First-principles data

- PtPdSi2 (Pmc21): DFT-PBEsol (remark: doubtful: it includes the strain energy of another functional's geometry) E_form -0.67 eV per atom
- GST124 (R-3m), neutral antisite Te on the Ge sublattice, 28-atom cell, from the pure elements: PET-OMat-S (machine-learned potential) ΔEf 0.36 eV
- Ru2NiPt3Al6 (Cm): DFT-r2SCAN mean density of states in a window of roughly ±0.4 eV centred on EF 0.342 states/eV per atom, energy of mixing ΔE_mix (reference states: RuNi2Al3 and RuPt2Al3, both in space group Cmmm) 4.231 meV per atom
- cupric oxide (P42/mmc), (101) surface plane, 10.2 Å film: PBE+D3 workfunction 5.41 eV [experiment: CuO (tenorite, C2/c): work function = 5.3 eV]
- NbWCN (Pmm2), Bi substituting for W, 25% Bi: DFT (LDA) mean density of states in a window of roughly ±0.4 eV centred on EF 0.270 states/eV per atom
- silica, (0001)-oriented film, about 7 Å thick, with Se for the outermost O: PBE+D3(BJ) computed bandgap 2.48 eV
- willemite-II silicon nitride (I-43d), neutral N interstitial, 28-atom cell, N-rich: DFT-PBE (remark: doubtful) ΔEf 4.97 eV
- PtCo3Si4 (Amm2), Pd substituting for Co (12-fold site), 1 in 12: DFT-PBEsol mean density of states in a window of roughly ±0.4 eV centred on EF 0.566 states/eV per atom, spin polarization P close to the Fermi level -6.37 %, total spin moment ms of the cell 0.748 μB, maximum atom-resolved spin moment 0.314 μB
- Zn5S4Se (R3m), (11-20) surface plane, 3.8 Å film: DFT-PBEsol ionisation energy 6.06 eV
- S (P3221): DFT-HSE06 computed largest spacing between adjacent energy levels near the Fermi level 3.550 eV, computed gap between the highest occupied and lowest unoccupied levels 3.550 eV [experiment: S (Fddd): band gap = 2.5 eV]
- platinum diarsenide, (001)-oriented film, about 11 Å thick, with P for the outermost As: DFT-PBEsol workfunction 4.93 eV
- CaCdC2O6 (P21/c): MACE-MPA-0 (machine-learned potential) (remark: doubtful: the cell and its end members may not have kept one structure) energy of mixing ΔE_mix (reference states: CaCO3 and CdCO3, both in space group Pnma) 1.025 meV per atom
- Ge2Sn (P3m1), P substituting for Sn (site 2 of 2), 1 in 8: DFT-PBE lattice constant a 4.268 Å, unit-cell edge length c 10.43 Å, mean distance between the dopant and its 4 nearest neighbours 2.484 Å, ΔV/V (per-atom volumes) -1.834 %
- Zr2Te3Se, nanosheet: DFT-HSE06 (remark: doubtful: this k-mesh is coarse for a metal) workfunction 4.70 eV
- CoAl3 (Pm-3m), Si substituting for Al, 1 in 24: DFT-PBE (remark: doubtful: it includes the strain energy of another functional's geometry) substitutional energy 0.51 eV
- Pb2SSe (R3m): HSE06@PBE computed minimum vertical band gap 0.466 eV [experiment: PbS0.5Se0.5 (alloy, Fm-3m): band gap = 0.33 eV (300 K)]